DFT (r2SCAN) predicts that La3PdZn3 [Imm2] has a Pd–Zn nearest-neighbor distance of 2.62 Å, a shortest Zn–Zn bond length of 2.65 Å, a La–Pd nearest-neighbor distance of 3.03 Å and a La–Zn nearest-neighbor distance of 3.13 Å.
r2SCAN+rVV10 gives InOCl [Pmmn] an effective mass of electrons in the layer plane of 0.32 m_0, a conduction-band density-of-states effective mass of 0.35 m_0, an effective DOS Nc (T = 300 K) of 5.1e+18 cm^-3, an energy difference between the first and second conduction bands of 2.57 eV, an effective hole mass of 1.7 m_0 and a hole mass mh along the layers of 1.2 m_0.
DFT (r2SCAN) gives Ir₂Rh₃Ni₂ [P1̄, #2] a second-order elastic constant C45 of 22.5 GPa, a second-order elastic constant C46 of 13.9 GPa and a second-order elastic constant C56 of 11.9 GPa.
DFT (r2SCAN) gives Nb2Ru5CuB2 [P4/mbm] a principal component of the electric field gradient at the niobium site of 3.49 ×10²¹ V/m², a ηQ(Nb) of 0.02, an absolute value of eQV_zz/h at the niobium nucleus of 27.0 MHz, a highest pure quadrupole resonance frequency of niobium of 4.50 MHz, a principal component of the electric field gradient at the copper site of 0.16 ×10²¹ V/m² and a ηQ(Cu) of 0.00.
r2SCAN+rVV10 shifted to the HSE06 gap predicts that C₆N₂Se₂S₂Cl₂ [P2₁/c, #14] has a n (λ = 589 nm, E nearly ⊥ bc) of 1.17, a refractive index along the b axis at 589 nm of 1.18 and a refractive index (589 nm, 6° from c) of 2.49.
r2SCAN shifted to the HSE06 gap predicts that Bi₂LaIO₈ [Cmmm, #65] has a theoretical E_onset − Eg of 0.52 eV, an absorption threshold for vertical transitions at α = 10 μm⁻¹ of 3.55 eV, a direct optical absorption coefficient α at λ = 589 nm of 0.00 per μm and an ideal solar cell efficiency for a 0.5 μm thick absorber with direct absorption only of 8.2 %.
r2SCAN+rVV10 gives AlKBr₄ [Pnna, #52] an average volume of potassium atoms by Bader partitioning of 21.6 Å³, an average volume of aluminum atoms by Bader partitioning of 5.3 Å³ and an average volume of bromine atoms by Bader partitioning of 41.6 Å³.
r2SCAN+U gives VO₂ [C2/c, #15] a ΔHf of -2.40 eV atom⁻¹. As measured, V2O4 (P21/c) has a formation enthalpy of -344 kcal/mol (298 K).
DFT (r2SCAN) gives Y2Ni4ZnP3 [P-4m2] a Ni–P nearest-neighbor distance of 2.21 Å, a Ni–Zn nearest-neighbor distance of 2.32 Å and an Y–P nearest-neighbor distance of 2.95 Å.
DFT (r2SCAN) gives ScPt₂O₆ [P3̄1m, #162] a CIELAB lightness L* of 54, a colour parameter a* of -5, a b* of -5 and a chroma in the CIE L*a*b* colour space of 7.
DFT (r2SCAN) gives Pd₄Ca₃Sb₄ [Immm, #71] a CIELAB lightness L* of 66, a colour parameter a* of 6, a b* of -2 and a chroma in the CIE L*a*b* colour space of 6.
r2SCAN+rVV10 predicts that SrCuSbSe3 [P21/m] has an electron effective mass along b of 0.14 m_0, a conduction-band effective mass at 5° from the a axis of 0.37 m_0 and an electron effective mass at 5° from the normal to the ab plane of 5.2 m_0.
r2SCAN+rVV10 predicts that ThY₃K₄S₈ [R3̄m, #166] has a number of 3p electrons per sulfur atom in filled states of 4.9 and an occupied S 3p band center relative to the Fermi level of -4.40 eV.
DFT (r2SCAN) predicts that TiCuTlF₆ [P3̄1c, #163] has a Ti–F nearest-neighbor distance of 1.89 Å, a Cu–F nearest-neighbor distance of 2.19 Å and a Tl–F nearest-neighbor distance of 2.80 Å.
r2SCAN+rVV10 gives Ga₂S₃ [I4₁md, #109] a bulk modulus B0 of 35 GPa. In experiments on Ga2S3 (Cc), the bulk modulus is 47 GPa (powder, high-pressure X-ray diffraction).
DFT (r2SCAN) gives Al₂LaB₂₈ [P1, #1] a number of 5d electrons per lanthanum atom in filled states of 1.8, a band center ε_5d − E_VBM of occupied La states of -5.58 eV, a number of 4f electrons per lanthanum atom in filled states of 0.3, a band center ε_4f − E_VBM of occupied La states of -3.36 eV, a number of 3p electrons per aluminum atom in filled states of 1.2 and a band center ε_3p − E_VBM of occupied Al states of -8.08 eV.